{"compound": "cubic Ta3Pt", "space_group": "Pm-3n, cubic", "method": "BEEF-vdW", "atomic volume [Å^3/atom]": 17.6}
{"compound": "tetragonal CeCuOS", "space_group": "P4/nmm, tetragonal", "expt.": "volume 16.06 Å³/atom (diffraction)", "method": "MACE-MPA-0 (machine-learned potential)", "atomic volume [Å^3/atom]": 16.4}